DFT results

| Formula | Symmetry | System | Functional | Calculated electronic band gap [eV] | experiment |
|---|---|---|---|---|---|
| B20 RuGe | P213 | -3% uniaxial strain along [001], other dimensions held | LAK | 0.2 | unstrained RuGe (B20 cubic, P213): band gap = 0.15 eV (ceramic, electrical resistivity) |
| Mg2HgZn2Se5 | I-4m2 | at 2 GPa | HSE | 2.0 | - |